Computed values

Cu2O (P43212) / HISS / calculated minimum vertical band gap: 1.653 eV [expt.: Cu2O (cuprite, Pn-3m): band gap = 2.17 eV (single crystal, 1.2 K, optical absorption)]
germanium ditelluride(110) (I-42d), 8.3 Å film / BEEF-vdW / calculated minimum vertical band gap: 0.263 eV
SrAg2Te2(001) (C2/c), 6.8 Å film / PBEsol / calculated minimum vertical band gap: 0.840 eV
SrAg2GeS4 (I222) / PBEsol / calculated minimum vertical band gap: 0.407 eV
Rb2AgAuH6 (I4/mmm) / PBEsol / calculated minimum vertical band gap: 1.710 eV
CsPdBr3 (C2/c) / HSE06 / calculated minimum vertical band gap: 2.359 eV
Sr3AsBi (Pmmn) / r2SCAN-L / calculated minimum vertical band gap: 1.032 eV
Bi2Sb4SeTe8 (Cm) / HSEsol / calculated minimum vertical band gap: 0.580 eV / directionally averaged hole effective mass (harmonic mean): 0.178 m₀
GaAl2PSb2(100) (Imm2), 4.2 Å film / GW (G₀W₀@r2SCAN) / calculated minimum vertical band gap: 3.203 eV
B5P2AsSb2 (Imm2) / HISS / calculated minimum vertical band gap: 1.435 eV / directionally averaged hole effective mass (harmonic mean): 0.237 m₀
Ba3In2O4S2 (I4/mmm) / PBEsol / calculated minimum vertical band gap: 0.305 eV
KLiS(100) (P4/nmm), 8.5 Å film / HISS / calculated minimum vertical band gap: 3.654 eV
GaAl2As3 (P3m1) / HSE06@PBE / calculated minimum vertical band gap: 1.908 eV
Ta2W2MoS10 (Cm), two-dimensional structure, 1 layer / HISS / calculated minimum vertical band gap: 0.805 eV
cadmium(II) selenide(001) (P4_2/mnm), 8.6 Å film / HSEsol / calculated minimum vertical band gap: 2.320 eV [expt.: bulk CdSe (wurtzite, P63mc): band gap = 1.75 eV (298 K)]
K3VO4 (I-42m), (100) surface, 13.9 Å film / HISS / calculated minimum vertical band gap: 4.966 eV